Simulation summary

Task: estimate the HSE06 result for spinel cobalt chromite (space group Fd3̄m) (single point on the r2SCAN geometry) (remark: on the structure from r²SCAN, of the electrons alone, at long wavelengths).
Answer: refractive index (RI) 2.17 and n_max − n_min 0.000

Q: What does PBE0 give for olivine lithium iron phosphate (remark: of the electrons alone, at long wavelengths)?
A: The refractive index (RI) is 1.70 and the n_max − n_min is 0.0101.
Experiment gives LiFePO4 (Pnma) a refractive index of 1.694 (triphylite, at 589 nm, least principal value) and a size of the birefringence of 0.008 (triphylite).

Q: What does PBE give for eulytite-type bismuth germanate (remark: of the electrons alone, at long wavelengths)?
A: The refractive index (RI) is 2.13 and the n_max − n_min is 0.000.
As measured, it has a refractive index of 2.15 (quoted scintillator value).

Task: estimate the r2SCAN with spin-orbit coupling result for chalcopyrite cadmium tin phosphide (space group I4̄2d) (structure from r2SCAN with the rVV10 vdW correction) (remark: by independent particles and with the shift to HSE06's gap, at long wavelengths).
Answer: refractive index (RI) 3.15 and n_max − n_min 0.0167
Experiment gives it a refractive index of 3.1 (chalcopyrite, at 1600 nm).

Task: estimate the r2SCAN result for CuN3 (space group I41/a) (remark: of the electrons alone, at long wavelengths).
Answer: refractive index (RI) 2.33 and n_max − n_min 0.964

Task: estimate the r2SCAN with spin-orbit coupling result for bismuthinite (Bi2S3) (space group Pnma) (on the r2SCAN+rVV10 structure) (remark: by independent particles and with the shift to HSE06's gap, at long wavelengths).
Answer: refractive index (RI) 3.62 and n_max − n_min 0.369

Task: estimate the HSE06 result for Sr₂CuO₂Cl₂ (strontium copper oxychloride) (space group I4/mmm) (remark: of the electrons alone, at long wavelengths).
Answer: refractive index (RI) 1.92 and n_max − n_min 0.147

Q: What does r2SCAN give for YAG (YAG) (space group Ia3̄d) (using r2SCAN+D4 cell and atomic positions) (remark: of the electrons alone, at long wavelengths)?
A: The refractive index (RI) is 1.84 and the n_max − n_min is 0.000.
In experiments on Y3Al5O12 (Ia-3d), the refractive index is 1.8 (at 2300 nm).

Q: What does HSE06 give for AlAs (aluminum arsenide) (remark: of the electrons alone, at long wavelengths)?
A: The refractive index (RI) is 2.86 and the n_max − n_min is 0.000.
Measurements on it find a refractive index of 3.2 (sphalerite, at 540 nm).

Task: estimate the PBEsol result for 8H hexagonal perovskite LiBa₄Ta₃O₁₂ (remark: of the electrons alone, at long wavelengths).
Answer: refractive index (RI) 2.19 and n_max − n_min 0.0667

Task: estimate the r2SCAN result for galena (PbS) (space group Fm-3m) (remark: of the electrons alone, at long wavelengths).
Answer: refractive index (RI) 3.74 and n_max − n_min 0.000
As measured, PbS (Fm-3m) has a refractive index of 4.19 (at 6000 nm).

Q: What does PBEsol give for PbCuAsS₃ (space group Pmn2₁) (remark: of the electrons alone, at long wavelengths)?
A: The refractive index (RI) is 3.26 and the n_max − n_min is 0.146.

Q: What does HSE06 give for Cs₂W₃O₉(TeO₃) (space group P6₃) (remark: of the electrons alone, at long wavelengths)?
A: The refractive index (RI) is 1.94 and the n_max − n_min is 0.146.

Q: What does HSE06+D3 give for cubic barium stannate (space group Pm3̄m) (remark: of the electrons alone, at long wavelengths)?
A: The refractive index (RI) is 2.01 and the n_max − n_min is 0.000.
In experiments on it, the refractive index is 2.09 (cubic perovskite, single crystal, at 600 nm).

Q: What does PBE0 give for Ni₃(BO₃)₂ (nickel orthoborate) (space group Pnnm) (remark: of the electrons alone, at long wavelengths)?
A: The refractive index (RI) is 1.90 and the n_max − n_min is 0.0531.

Task: estimate the r2SCANh result for SrGa2S4 (space group Fddd) (remark: of the electrons alone, at long wavelengths).
Answer: refractive index (RI) 2.16 and n_max − n_min 0.205